First-principles data

| formula | space group | system | functional | remark | result | measured |
|---|---|---|---|---|---|---|
| Pt2Ag | I4/mmm | - | PET-OMat-S (machine-learned potential) | - | volume 16.2 Å³/atom | - |
| SrCaAu2In2 | P-3m1 | - | PET-OMat-S (machine-learned potential) | without LO-TO splitting | top optical phonon 174 cm-1 | - |
| Br8C12N4S2 | C2/m | - | r²SCAN+rVV10 | - | density of states within about 0.4 eV of the Fermi level 0.243 states/eV per atom | - |
| SnNb2O6 (tin niobate) | C2/c | under uniaxial strain of -2.4% in the [100] direction | HSE | - | calculated band gap 2.48 eV | unstrained SnNb2O6 (C2/c): band gap = 2.4 eV |
| O6ScTaTi | P-31c | - | LDA+U | - | mean electron mass 1.46 m_e | - |
| SiO2 | P212121 | - | GLLB-SC | - | mean electron mass 0.58 m_e | SiO2 (amorphous): electron mass = 0.5 m_e (film, tunnelling effective mass, thermally grown thin oxide, Fowler-Nordheim tunnelling) |
| AlCe2Rh3 | R-3m | - | GGA-PBEsol | - | density 9.755 g/cm³; mean distance to the nearest neighbour 2.649 Å; lattice constant a 5.585 Å; lattice constant c 11.64 Å; mean distance from the Ce site to its 16 nearest neighbours 3.152 Å | - |
| Ag2C2MgO6 | R-3 | - | GGA-PBEsol | doubtful | hole mass (harmonic mean over directions) 4.455 m_e | - |
| Mg3Au4Al | I4/mmm | - | GGA-PBEsol | - | density of states within about 0.2 eV of the Fermi level 0.251 states/eV per atom; shear modulus (Hill average) 29.58 GPa; Young's modulus (Hill average) 80.92 GPa; elastic constant C11 162.0 GPa; elastic constant C12 50.08 GPa; elastic constant C13 96.57 GPa | - |
| Ba2GaO6Ta | I4/mmm | with the lattice vectors of Sr2GaTaO6 | GGA-PBEsol | - | static permittivity 21.3 | - |
| LaCoSi | P4/nmm | - | TM | - | net moment 0.11 μB/atom | - |
| GeMgO6Sc2 | R3 | - | GGA-PBEsol | - | elastic constant C33 234.5 GPa; elastic constant C44 85.26 GPa; Poisson's ratio (Hill average) 0.285; longitudinal speed of sound in a polycrystal 7.960 km/s; transverse speed of sound in a polycrystal 4.368 km/s; elastic Debye temperature 660.2 K | - |
| CaO8P2Ti | C2/m | - | GGA-PBEsol | - | median energy of the optical transitions 8.183 eV | - |
| ScInPbCl6 | P312 | - | SCAN | doubtful: it includes the strain energy of another functional's geometry | energy of formation -1.75 eV/atom | - |
| Hf7Ta | I4/mmm | - | r²SCAN | without LO-TO splitting | top optical phonon 139 cm-1 | - |
| CdHg2MgS4 | P3m1 | - | MACE-MPA-0 (machine-learned potential) | - | volume 25.9 Å³/atom | - |